DFT results

Within DFT-r2SCAN, Nb4Rh4As3P (space group Pm) is found to have a calculated energy gap of 0.0 eV. Within DFT-PBEsol, AgSn2InTe4 (space group Imma) (Imma order with 46% unlike pairs) is found to have a formation energy from the elements of -0.2 eV/atom. Hf$_{3}$Fe (space group No. 123) was studied in MACE-MPA-0 (machine-learned potential), where its θ$_{D}$ from elastic constants equals 222.3 K. Within DFT-r2SCAN, I (elemental iodine) (space group No. 139) is found to have a D(E) averaged from about 0.2 eV below to about 0.2 eV above E$_{F}$ of 0.479 states/eV per atom and an average band velocity magnitude at E$_{F}$ of 12.86 10⁵ m/s. Experimentally, TaRu (Pm-3m) has a volume of 16.19 Å³/atom (diffraction). CsCl-type TaRu was studied in DFT-PBEsol, where its mean atomic volume equals 15 Å^3/atom. As measured, C14H14N4O6 (P-1) at ambient pressure has a volume of 8.87 Å³/atom (100 K, diffraction). C$_{14}$H$_{14}$N$_{4}$O$_{6}$ (space group No. 2) (at 3 GPa) was studied in r2SCAN+rVV10, where its mean atomic volume equals 8 Å^3/atom. Within LAK, TiP-type HfAs (space group P63/mmc) is found to have a D(E) averaged from about 0.2 eV below to about 0.2 eV above E$_{F}$ of 0.285 states/eV per atom. Fe$_{4}$Co (space group No. 12) was studied in DFT-PBEsol, where its magnetization M equals 2.3 μB/atom. CsTiSe$_{2}$ (space group No. 15) (under biaxial strain of -3% in the (100) plane) was studied in PBEsol+SOC, where its largest atomic spin magnetic moment equals 0.820 Bohr magnetons and its highest atom-resolved orbital moment m$_{L}$ in absolute value equals 0.008 Bohr magnetons. Co$_{2}$Ag$_{3}$Al$_{3}$ (space group No. 123) was studied in PET-OMat-S (machine-learned potential), where its lowest Γ-point phonon frequency excluding acoustic modes (imaginary reported as negative) equals 67.99 cm⁻¹. Within HISS, Lu$_{2}$Co$_{3}$NiSi$_{4}$ (space group No. 72) (ordered Ibam structure with 50% unlike-atom pairs) is found to have a calculated energy gap of 0.0 eV. ordered Sn$_{0.75}$Ge$_{0.25}$Te (space group No. 13) was studied in SCAN+rVV10, where its median optical transition energy equals 1.248 eV.